Simulation summary

compound	symmetry	case	functional	electron effective mass [m_e]	experimental value
CuGaSi2O6	C2/c	on the lattice of CuAlSi2O6	DFT (PBE)	0.63	-
ordered ZnS0.25Se0.5Te0.25	Cm	-	r2SCAN meta-GGA	0.14	-
SnSiO4	P2	-	DFT (PBE)	0.49	-
tetragonal STO	-	shear strain of +1.5% between the [110] and [001] directions	DFT (PBEsol)	0.59	unstrained SrTiO3 (I4/mcm): electron mass 1.5 m_e (single crystal, quantum oscillations)
ordered Sn0.5Ge0.5S2	P2/m	shear strain of +4.5% between the [010] and [001] directions	DFT-LDA	0.34	-
Ba1 O6 Pb1 Sn2	Imm2	-	DFT (PBEsol)	0.52	-
ordered KCl0.5Br0.5	R-3m	biaxially strained by -0.5% in the (0001) plane	r2SCAN+D3(BJ)	0.41	-
Mg3Al2SnO8	Cm	-	r2SCAN meta-GGA	0.37	-